{"compound": "Al1 B1 P1 Sb1", "space_group": "No. 156", "system": "P = 9 GPa", "method": "PET-MAD-S 1.6 (machine-learned potential)", "average lattice thermal conductivity at 300 K [W/mK]": 93.26, "lattice thermal conductivity perpendicular to the c axis at 300 K [W/mK]": 108.0, "lattice contribution to the c-axis thermal conductivity at 300 K [W/mK]": 63.87, "average lattice thermal conductivity of the isotopically pure crystal at 300 K [W/mK]": 97.33}
{"compound": "Au1 Bi1 In1", "space_group": "No. 129", "method": "SevenNet-0 (machine-learned potential)", "formation energy per atom [eV per atom]": -0.14}
{"compound": "Ca1 Li1", "space_group": "No. 221", "method": "PBE", "elastic tensor component C44 [GPa]": 12.18, "direction-averaged ω_p [eV]": 5.378, "direction-averaged ρλ [10⁻¹⁶ Ω m²]": 11.11, "Poisson's ratio from the Hill-averaged bulk and shear moduli": 0.277, "longitudinal sound velocity v_l (polycrystalline) [km/s]": 4.779, "aggregate shear-wave velocity V_S [km/s]": 2.653}
{"compound": "Be1 Cd1 Te3 Zn1", "space_group": "No. 156", "method": "PBEsol", "elastic tensor component C13 [GPa]": 30.58, "elastic tensor component C33 [GPa]": 98.04, "elastic tensor component C44 [GPa]": 19.10, "Poisson's ratio from the Hill-averaged bulk and shear moduli": 0.305, "longitudinal sound velocity v_l (polycrystalline) [km/s]": 3.710, "aggregate shear-wave velocity V_S [km/s]": 1.967}
{"compound": "antifluorite dipotassium selenide", "method": "PBE+D3(BJ)", "cell volume per atom [Å3/atom]": 37.2, "expt.": "volume 37.69 Å³/atom (diffraction)"}
{"compound": "Au", "space_group": "Fm-3m", "method": "EAM (force field)", "longitudinal sound velocity v_l (polycrystalline) [km/s]": 3.196, "aggregate shear-wave velocity V_S [km/s]": 1.283, "Debye temperature from elastic wave velocities [K]": 165.4, "expt.": "longitudinal speed of sound 3240 m/s (293 K, hard drawn), transverse speed of sound 1.19 km/s (polycrystal), Debye temperature 165 K (compiled low-temperature limit)"}
{"compound": "rhombohedral perovskite potassium metaniobate", "system": "under biaxial strain of -0.75% in the (0001) plane", "method": "PBEsol", "strain along the (0001) plane normal [%]": 0.481}
{"compound": "rocksalt lanthanum monoselenide", "space_group": "No. 225", "method": "r²SCAN", "EPC constant λ": 0.458, "300 K electron mean free path [nm]": 5.476, "expt.": "electron–phonon coupling constant 0.42 (by McMillan's formula, quoted in Table S2 with specific-heat data)"}
{"compound": "rocksalt lanthanum monotelluride", "system": "under biaxial strain of -1.5% in the (111) plane", "method": "PBE", "lowest optical phonon frequency at Γ (imaginary shown as negative) [cm^-1]": 144.7}
{"compound": "Mg1 O2 Zn1", "space_group": "No. 166", "system": "under biaxial strain of -0.75% in the (11-20) plane", "method": "rigid-ion Morse (force field)", "energy difference ΔE with respect to the unstrained lattice [meV atom⁻¹]": 1.198, "⟨σ_∥⟩ (tension positive) [GPa]": -2.788}
{"compound": "CaCN2 (calcium carbodiimide)", "space_group": "No. 166", "system": "P = 20 GPa", "method": "PBEsol", "calculated energy gap [eV]": 3.27}
{"compound": "Ba1 Hg1 O2", "space_group": "No. 166", "system": "under biaxial strain of -1.5% in the (0001) plane", "method": "GW (G₀W₀@PBE)", "calculated energy gap [eV]": 4.13}
{"compound": "As1 B1 Ga1 Sb1", "space_group": "No. 160", "system": "under biaxial strain of +0.8% in the (0001) plane", "method": "r²SCAN", "cell volume per atom [Å3/atom]": 20.8}
{"compound": "Ga2 Y1", "space_group": "No. 191", "system": "under biaxial strain of +2.4% in the (0001) plane", "method": "AM05", "cell volume per atom [Å3/atom]": 19.8, "expt.": "unstrained Ga2 Y1 (P6/mmm): volume 21.10 Å³/atom (diffraction)"}
{"compound": "TiCl2 (titanium(II) chloride)", "space_group": "No. 225", "method": "HSE06+D3(BJ)", "magnetic moment [μB/atom]": 0.67}
{"compound": "face-centered cubic platinum", "method": "PBE", "cell volume per atom [Å3/atom]": 15.7, "expt.": "volume 15.08 Å³/atom (diffraction)"}
{"compound": "B1 V2", "space_group": "No. 164", "method": "PBEsol", "bulk resistivity × MFP, basal plane [10⁻¹⁶ Ω m²]": 7.215, "bulk resistivity × MFP, c direction [10⁻¹⁶ Ω m²]": 14.08}
{"compound": "Heusler ScPd2Al", "space_group": "Fm-3m", "method": "LDA", "cell volume per atom [Å3/atom]": 15.2}
{"compound": "tetragonal lead(II) titanate", "system": "P = 5 GPa", "method": "LDA", "cell volume per atom [Å3/atom]": 11.6, "expt.": "PbTiO3 (P4mm) at ambient pressure: volume 12.66 Å³/atom (90 K, diffraction)"}
{"compound": "Al2 Ni1 Rh1", "space_group": "No. 123", "method": "PET-OMat-S (machine-learned potential)", "cell volume per atom [Å3/atom]": 12.8}
{"compound": "Mg4Ag3Au", "space_group": "Im-3m", "method": "PBEsol", "formation energy per atom [eV per atom]": -0.34}
{"compound": "Al2 Ga1 N3", "space_group": "No. 156", "method": "TPSS", "calculated energy gap [eV]": 2.86, "expt.": "Al2 Ga1 N3 (alloy, P63mc): band gap 4.87 eV (film, optical transmittance and reflectance)"}
{"compound": "rock-salt AgBr", "space_group": "Fm-3m", "method": "PBEsol", "G_VRH [GPa]": 10.59, "aggregate Young's modulus Y (VRH) [GPa]": 29.77, "elastic tensor component C11 [GPa]": 78.28, "elastic tensor component C12 [GPa]": 39.72, "elastic tensor component C44 [GPa]": 6.93, "expt.": "shear modulus 8.8 GPa, Young's modulus 24.7 GPa, C11 56.1 GPa (NaCl type, single crystal, 300 K), C12 33 GPa (single crystal, 293 K, ultrasonic), C44 7.2 GPa (rock-salt, single crystal, 300 K)"}
{"compound": "half-Heusler lithium zinc nitride", "method": "PET-OMat-S (machine-learned potential)", "remark": "doubtful", "average lattice thermal conductivity at 300 K [W/mK]": 12.93, "average lattice thermal conductivity of the isotopically pure crystal at 300 K [W/mK]": 14.89}